DFT results

r²SCAN+rVV10 run on Li9Al4 [C2/m, #12] finished: magnetic moment per atom = 0.00 μ_B/atom
r²SCAN run on K2ThWO6 [Fm-3m] finished: magnetic moment per atom = 0.00 μ_B/atom
r²SCAN run on Sm3CuGeS7 [P6_3, #173] finished: mean atomic volume = 21.3 Å³/atom
r²SCAN run on Cs8Hf4SbF21 [P3m1, #156] finished: magnetic moment per atom = 0.00 μ_B/atom
r²SCAN run on Ta6PtSn [Pm-3, #200] finished: formation energy per atom = -0.22 eV atom⁻¹
rev-vdW-DF2 run on TiHCl [Pmmn] finished: mean atomic volume = 15.2 Å³/atom
r²SCAN run on GaTh3Se3 [Pm-3m, #221] finished: electrical resistivity of a square nanowire 8 nm wide at 300 K (r2SCAN) = 77.7 μΩ·cm
GGA-PBEsol run on NaBO2 [P2_1/c, #14] finished: mean atomic volume = 11.2 Å³/atom [experiment: NaBO2 (R-3c): volume 11.08 Å³/atom (diffraction)]
GGA-PBEsol run on LiCaCd [Pnma, #62] finished: crystal density = 3.56 g cm⁻³, DOS at EF = 0.71 per eV per atom
r²SCAN+rVV10 run on Sr2As [R-3m, #166] finished: crystal density = 3.13 g cm⁻³, cohesive energy (E_coh) = 3.35 eV atom⁻¹, DOS at EF = 0.522 per eV per atom
anisotropic Eliashberg theory in PBEsol run on Ba3Pd2 [R3m] finished: superconducting transition temperature from anisotropic Eliashberg theory = 0.0 K
r²SCAN run on HfZrAu [I4mm, #107] finished: intrinsic resistivity at 300 K = 27.4 μΩ·cm
GGA-PBEsol run on Ta2ZnC [P6_3/mmc, #194] finished: magnetic moment per atom = 0.00 μ_B/atom
r²SCAN+rVV10, averaged at 300 K run on InNbO3 [R-3, #148] finished: avg. mh* = 0.60 mₑ
r²SCAN+rVV10 run on PtZrSe4 [P-3m1, #164], temperature: 300 finished: lattice thermal conductivity along the most conductive direction at 300 K (dispersion-corrected r2SCAN) = 33.2 W/m·K, κ_lat anisotropy (most conductive over least conductive direction) at T = 300 K in r2SCAN with a dispersion correction = 32.6, mean κ_lat at 300 K with no phonon–isotope scattering (r2SCAN phonon BTE) = 23.54 W/m·K, mean relative phonon linewidth at 300 K (dispersion-corrected r2SCAN) = 1.1 %, four-phonon scattering rate of heat-carrying phonons normalized to their total rate at 300 K (Boltzmann equation, r2SCAN functional) = 7 %, phonon mean free path at 50% cumulative lattice thermal conductivity at 300 K (BTE, r2SCAN) = 123.2 nm
r²SCAN run on LiFeAlSi [F-43m] finished: formation energy per atom = -0.14 eV atom⁻¹